Computed values

DFT-HSE06 predicts that holmium osmium telluride (Ho4OsTe) (Pnma) (remark: 4f levels left out) has a calculated band gap of 0.00 eV.
DFT-HSE06 gives Mg3Ta2O8 (I41/a) a calculated band gap of 5.99 eV.
DFT-HSE06 gives scandium platinum telluride (Sc4PtTe) (P2_1/m) a calculated band gap of 0.00 eV.
DFT-HSE06 gives ZnMnTeO6 (P-31c) a calculated band gap of 3.85 eV.
DFT-PBEsol gives yttrium gold germanide (Y2AuGe) (Amm2) a calculated band gap of 0.00 eV.
DFT-PBEsol gives Zr2Ru5Si3 (R-3m) a calculated band gap of 0.00 eV.
G0W0 with spin-orbit coupling predicts that lead tungsten oxide (Pb2WO5) (C2/m) has a calculated band gap of 4.61 eV. When it is measured, the band gap is 3.9 eV (powder, UV/Vis reflectance absorption edge).
r2SCAN+rVV10 gives Ag16In15TaTe24Se8 (P1) a calculated band gap of 0.00 eV.
DFT-HSE06 gives gamma-Fe2WO6 a calculated band gap of 2.97 eV.
DFT-r2SCAN gives ordered W0.5Mo0.5C (P-6m2) a calculated band gap of 0.00 eV. Experiment gives it a band gap of 0 eV (hexagonal, a metal, no gap).
r2SCAN+rVV10 gives Ca5Sb2Te2 (Cmce) a calculated band gap of 0.99 eV.
DFT-HSE06 predicts that pyrochlore yttrium hafnate has a calculated band gap of 4.77 eV.
DFT-r2SCAN predicts that intermetallic YCu6Al6 (Immm) has a calculated band gap of 0.00 eV.
DFT-HSE06 predicts that Ca2P2S6 (P21/c) has a calculated band gap of 4.24 eV.
DFT-HSE06 predicts that ordered Hf0.25Zr0.75O2 (I-42m) has a calculated band gap of 5.86 eV.
DFT-HSE06 gives ordered Hg0.2Cd0.8Te (I-4) a calculated band gap of 1.18 eV. Measurements on Hg0.2Cd0.8Te (alloy, F-43m) find a band gap of 1.05 eV (300 K, optical transmission).